Simulation summary

| compound | symmetry | system | method | remark | computed band gap [eV] | measured |
|---|---|---|---|---|---|---|
| Cu2GeSe3 (copper germanium selenide) | Cc | - | WC | doubtful: the gap is so narrow that the bands may be crossed or inverted | 0.1 | band gap 0.81 eV (300 K, optical absorption edge) |
| Zn2SiO4 | Pbam | - | HSE06 | - | 4.3 | Zn2SiO4 (willemite, R-3): band gap 5.4 eV |
| TaMo2CrO6 | R3 | - | PBEsol+SOC | doubtful | 0.0 | - |
| Cs2MgSiTe4 | I-42m | - | PBEsol | - | 1.4 | - |
| ScGa2AlN4 | Pmm2 | +1% axial strain in the [100] direction | optB88-vdW | - | 2.5 | - |
| Hf4AuGeN2 | P-6m2 | - | WC | - | 0.0 | - |
| HfWB2 | Amm2 | - | WC | - | 0.0 | - |
| Lu4Cu4O4SSe3 | P4mm | - | TASK | - | 2.5 | - |